Calculated properties

formula  symmetry  case  theory  remark  result  experimental value
Ge4SnC3  P3m1  -  LAK  -  electronic density of states near the Fermi level (within about 0.2 eV) 0.139 states/eV per atom  -
LaAg2Al3  P6/mmm  -  vdW-DF-C09  -  electronic density of states near the Fermi level (within about 0.2 eV) 0.307 states/eV per atom  -
PdNO2F6  Cmmm  under 1.5 GPa pressure  PBEsol+SOC  -  electronic density of states near the Fermi level (within about 0.2 eV) 0.614 states/eV per atom; largest on-site spin moment 0.332 μ_B; maximum absolute local orbital moment 0.082 μ_B  -
Hf3Zr  Pm-3m  -  rSCAN  -  electronic density of states near the Fermi level (within about 0.2 eV) 1.414 states/eV per atom; Fermi-surface average of v_F 4.046 10⁵ m/s  -
TaNb3Se2  P4mm  +3% biaxial strain in the (001) plane, other dimensions held  vdW-DF-cx  -  electronic density of states near the Fermi level (within about 0.2 eV) 0.563 states/eV per atom; total energy per atom referenced to zero strain 36.99 meV atom⁻¹; mean biaxial stress (tension positive) 10.02 GPa  -
CsCl-type LaZn  Pm-3m  -  PBEsol+SOC  -  electronic density of states near the Fermi level (within about 0.2 eV) 1.016 states/eV per atom; Fermi-surface average of v_F 4.197 10⁵ m/s  -
MgCuNiAl  F-43m  -  GGA-PBEsol  -  electronic density of states near the Fermi level (within about 0.2 eV) 0.358 states/eV per atom; Fermi-surface average of v_F 8.625 10⁵ m/s; shear modulus (VRH average) 57.13 GPa; Hill Young's modulus E_H 147.8 GPa; elastic stiffness coefficient c11 157.9 GPa; elastic stiffness coefficient c12 99.71 GPa  -
B19 TiAu  Pmma  -  LAK  -  electronic density of states near the Fermi level (within about 0.2 eV) 0.708 states/eV per atom; Fermi-surface average of v_F 3.810 10⁵ m/s; spin polarisation of the electronic states near the Fermi level 3.25 %; largest on-site spin moment 0.962 μ_B  ordered moment = 0.15 μB (orthorhombic Pmma, for Ti, neutron diffraction)
CaAl3Au4  P4/mmm  -  GGA-PBEsol  -  electronic density of states near the Fermi level (within about 0.2 eV) 0.332 states/eV per atom  -
WPtS2Se2  C2/m  -  r2SCAN+rVV10  -  electronic density of states near the Fermi level (within about 0.2 eV) 0.427 states/eV per atom  -
ScAuCo4  F-43m  -  DFT-LDA  -  electronic density of states near the Fermi level (within about 0.2 eV) 1.397 states/eV per atom; spin polarisation of the electronic states near the Fermi level -79.21 %; largest on-site spin moment 1.454 μ_B  -
CaInSe2  P4/mmm  -  GGA-PBEsol  -  electronic density of states near the Fermi level (within about 0.2 eV) 0.279 states/eV per atom; Fermi-surface average of v_F 7.454 10⁵ m/s; shear modulus (VRH average) 21.21 GPa; Hill Young's modulus E_H 56.36 GPa; elastic stiffness coefficient c11 86.62 GPa; elastic stiffness coefficient c12 42.44 GPa  -
SrAuBi  I41md  -  HISS  -  electronic density of states near the Fermi level (within about 0.2 eV) 0.211 states/eV per atom  -
V4NiPd  Cmmm  biaxial ε_∥ = -1.5%, (001) plane  r²SCAN  -  electronic density of states near the Fermi level (within about 0.2 eV) 0.971 states/eV per atom; total energy per atom referenced to zero strain 2.954 meV atom⁻¹; mean biaxial stress (tension positive) -2.261 GPa  -
ScMnCo4  F-43m  -  GGA-PBEsol  -  electronic density of states near the Fermi level (within about 0.2 eV) 1.159 states/eV per atom; spin polarisation of the electronic states near the Fermi level -57.06 %; largest on-site spin moment 3.475 μ_B  -
In2AsN  P4/mmm  at 6 GPa  GGA-PBEsol  -  electronic density of states near the Fermi level (within about 0.2 eV) 0.406 states/eV per atom; Fermi-surface average of v_F 5.626 10⁵ m/s  -
Ta7Mo  Cmmm  (010) in-plane biaxial strain of -2.4%, no out-of-plane cell relaxation  GGA-PBEsol  -  electronic density of states near the Fermi level (within about 0.2 eV) 1.085 states/eV per atom; total energy per atom referenced to zero strain 31.25 meV atom⁻¹; mean biaxial stress (tension positive) -12.82 GPa  -
Ag2AsS3  Imm2  -  HSE  doubtful: it relaxed to a cell whose proportions differ from the given one's by over 8%  electronic density of states near the Fermi level (within about 0.2 eV) 0.073 states/eV per atom; shear modulus (VRH average) 16.33 GPa; Hill Young's modulus E_H 44.12 GPa; ν_H 0.351; isotropic aggregate V_P 3.915 km/s; aggregate shear-wave velocity V_S 1.876 km/s  -
Ba3LaO4  C2/m  -1.5% biaxial strain in the (001) plane  HSE  -  electronic density of states near the Fermi level (within about 0.2 eV) 0.211 states/eV per atom; total energy per atom referenced to zero strain 4.501 meV atom⁻¹; mean biaxial stress (tension positive) -2.531 GPa  -
V2TiSiC4  P3m1  under uniaxial strain of +2.25% in the [0001] direction  WC  -  electronic density of states near the Fermi level (within about 0.2 eV) 0.555 states/eV per atom; total energy per atom referenced to zero strain 4.098 meV atom⁻¹; uniaxial tensile stress (negative in compression) 5.312 GPa  -
Ba3ZnO  Pm-3m  -  SCAN  -  electronic density of states near the Fermi level (within about 0.2 eV) 0.932 states/eV per atom  -
body-centered cubic K  -  -  GGA-PBEsol  -  electronic density of states near the Fermi level (within about 0.2 eV) 0.741 states/eV per atom; Fermi-surface average of v_F 8.280 10⁵ m/s; Drude ħω_p (rms average over x, y and z) 4.229 eV; orientationally averaged ρλ figure of merit 21.77 10⁻¹⁶ Ω m²  plasma energy = 3.72 eV (bcc, optical)
Ga3PSb2  P3m1  at 2 GPa  WC  -  electronic density of states near the Fermi level (within about 0.2 eV) 0.043 states/eV per atom  -
orthorhombic OsB2  Pmmn  -  rMS-RPBEl  -  electronic density of states near the Fermi level (within about 0.2 eV) 0.199 states/eV per atom  -